[GGA-PBEsol] WO2 [P21/c, no. 14]: DOS within ~0.4 eV of EF = 0.246 states/eV per atom
[r²SCAN] NbMoO4 [P-421m, no. 113]: DOS within ~0.4 eV of EF = 0.361 states/eV per atom
[r²SCAN] Co [Fm-3m]: DOS within ~0.4 eV of EF = 0.741 states/eV per atom, spin polarization near the Fermi level = -66.30 %, maximum local spin moment = 1.874 μ_B [experiment: Co (cubic close-packed (fcc), nanocrystalline, Fm-3m): ordered moment = 1.8 μB (film, 21.6 nm, for Co, 300 K, SQUID magnetometry)]
[LDA] HfZrN2 [P-3m1], neutral N vacancy (next to 3 Hf and 3 Zr), 32-atom cell: DOS within ~0.4 eV of EF = 0.296 states/eV per atom
[BLYP] CoNi3Si8 [Pmmm], As substituting for Si (next to 2 Co, 2 Ni and 6 Si), 12.5% As: DOS within ~0.4 eV of EF = 0.275 states/eV per atom
[GGA-PBE] NaCl-type SmO, substitutional La on the Sm site, 25% La doping (remark: doubtful): DOS within ~0.4 eV of EF = 1.865 states/eV per atom, spin polarization near the Fermi level = 87.69 %
[GGA-PBEsol] AgF [I4/mmm, no. 139]: DOS within ~0.4 eV of EF = 0.184 states/eV per atom
[LDA] ZrHfN [Pmn21, no. 31], substitutional Ta on the Zr site, 1-in-8 replacement: DOS within ~0.4 eV of EF = 0.472 states/eV per atom